crystal, symmetry, case, method, remark, result, observed
monoclinic In₂GaAlSb₄, Cm, -, LAK, -, hole eff. mass (directional harmonic avg.) 0.096 m0, -
PuGa2, P6/mmm, -, r²SCAN-L, doubtful: it includes the strain energy of another functional's geometry, E_form -0.55 eV per atom, formation enthalpy = -189.9 kJ/mol (solution calorimetry)
rhombohedral Sc₄SbAsS₂, R3̄m, 1/1 superlattice, HSE06, -, calculated bandgap energy 0.00 eV, -
cubic HfCu₃, Pm3̄m, -, PBEsol, -, mean atomic volume 14.2 Å3/atom, -